Calculated properties

According to r2SCAN0, rhombohedral B4C (with r2SCAN cell and atomic positions) has a calculated min. direct gap of 3.43 eV. When B4C (R-3m) is measured, the band gap is 2.0 eV (icosahedral).

According to r2SCANh, omeiite (OsAs2) in No. 58 has a calculated min. direct gap of 1.59 eV.

At the AM05 level, Ba2SmInTe5 in No. 36 (remark: 4f levels left out) shows a calculated min. direct gap of 0.66 eV.

At the HISS level, Y3Sc2Al3O12 in Ia-3d (on the r2SCAN structure) shows a calculated min. direct gap of 7.03 eV. Measurements on it find a band gap of 6.0 eV (garnet, 298 K).

According to PBE0, Y3Ga5O12 in No. 230 has a calculated min. direct gap of 6.08 eV. When Y3Ga5O12 (Ia-3d) is measured, the band gap is 6.6 eV (garnet, 298 K).

According to HSE06+D3, beta-CdTeO3 in Pnma has a calculated min. direct gap of 3.90 eV.

According to TASK, chrysoberyl (BeAl2O4) (with r2SCAN cell and atomic positions) has a calculated min. direct gap of 8.90 eV. Experiment gives it a band gap of 9.0 eV (single crystal, 300 K, estimate from VUV reflection and luminescence excitation spectra).

According to BEEF-vdW, K3SmAs2S8 in C2/c (remark: 4f levels left out) has a calculated min. direct gap of 1.87 eV. Experiment gives it a band gap of 2.2 eV (UV/vis/NIR spectroscopy).

At the HLE17 level, trigonal SbI3 (after r2SCAN+rVV10 structural relaxation) shows a calculated min. direct gap of 2.39 eV. When it is measured, the band gap is 2.2 eV.

According to HSEsol, Pb5S2I6 in C2/m has a calculated min. direct gap of 2.37 eV. As measured, it has an optical gap of 2.0 eV (single crystal, 298 K, approximate value, reflectance).

According to r2SCANh, Ba2SmInSe5 in Cmc21 (remark: 4f levels left out) has a calculated min. direct gap of 2.12 eV.

At the PBE0 level, alpha-GaTe shows a calculated min. direct gap of 2.62 eV. Experimentally, it has a band gap of 1.69 eV.

At the HSEsol level, ZnBr2 in No. 142 shows a calculated min. direct gap of 4.72 eV.

According to G0W0@r2SCAN, CsTa3O6(SeO3)2 in P-3m1 (on the r2SCAN structure) has a calculated min. direct gap of 4.73 eV.

At the PBE0 level, skutterudite RhSb3 shows a calculated min. direct gap of 0.74 eV.

At the LC-ωPBE level, hexagonal LaBr3 (after r2SCAN+rVV10 structural relaxation) shows a calculated min. direct gap of 9.70 eV. Measurements on it find a band gap of 5.9 eV.

According to B3LYP, InSb2Se4Br in No. 12 (remark: it relaxed far from the starting structure) has a calculated min. direct gap of 2.14 eV. As measured, InSb2Se4Br (C2/m) has a band gap of 1.35 eV (UV-vis diffuse reflectance).

According to PBE0, Cs2SnP2Se6 in P21/c (on the r2SCAN+rVV10 structure) has a calculated min. direct gap of 3.40 eV. Experiment gives it a band gap of 2.06 eV (monoclinic).

According to HSE06 with spin-orbit coupling, paraelectric SbSI (after r2SCAN+rVV10 structural relaxation) has a calculated min. direct gap of 2.16 eV. In experiments on SbSI (Pnma), the smallest direct gap is 1.88 eV (paraelectric, along c, 298 K, E parallel to c, absorption edge).

At the DD-RSH-CAM with spin-orbit coupling level, Ruddlesden-Popper Ba3Zr2S7 in No. 136 (after r2SCAN+rVV10 structural relaxation) shows a calculated min. direct gap of 1.96 eV. Experiment gives it a band gap of 1.28 eV (single crystal, 295 K, photoluminescence peak).

According to RPBE, Na2CdGe2Se6 in Cc (remark: it relaxed far from the starting structure) has a calculated min. direct gap of 1.58 eV.

According to B3LYP, K2Ca(CO3)2 in No. 166 has a calculated min. direct gap of 6.37 eV.

At the r2SCAN0 level, erlichmanite (OsS2) shows a calculated min. direct gap of 2.46 eV.

According to evGW0, rock-salt KF (with r2SCAN cell and atomic positions) has a calculated min. direct gap of 11.23 eV. In the lab, KF (Fm-3m) shows a band gap of 10.9 eV.

According to an optimally tuned hybrid with spin-orbit coupling, scheelite-type CaWO4 (with r2SCAN cell and atomic positions) has a calculated min. direct gap of 6.57 eV.

At the DD-RSH-CAM with spin-orbit coupling level, calcium ferrite-type SrIn2O4 (with r2SCAN cell and atomic positions) shows a calculated min. direct gap of 4.63 eV. Experiment gives it a band gap of 3.6 eV (tunnel structure).

At the HSE06 with spin-orbit coupling level, Ag2CrO4 in Pnma (on the r2SCAN structure) shows a calculated min. direct gap of 2.53 eV.

According to r2SCANh, chalcopyrite CuGaTe2 has a calculated min. direct gap of 1.34 eV. Experimentally, it has a band gap of 1.24 eV (at about 300 K).

According to SCAN, phenakite-type Li2BeF4 has a calculated min. direct gap of 8.52 eV.

According to r2SCAN0, LiCu3TiS4 in No. 215 (with r2SCAN cell and atomic positions) has a calculated min. direct gap of 3.90 eV.

According to RPBE, MoF5 in No. 12 (remark: it relaxed far from the starting structure) has a calculated min. direct gap of 0.45 eV.

According to HSE06+D3, Sb2O3 in No. 227 has a calculated min. direct gap of 4.27 eV. In the lab, Sb2O3 (Pccn) shows an optical gap of 3.32 eV (taking the transition as direct, at an unstated temperature, by diffuse reflectance, on a powder).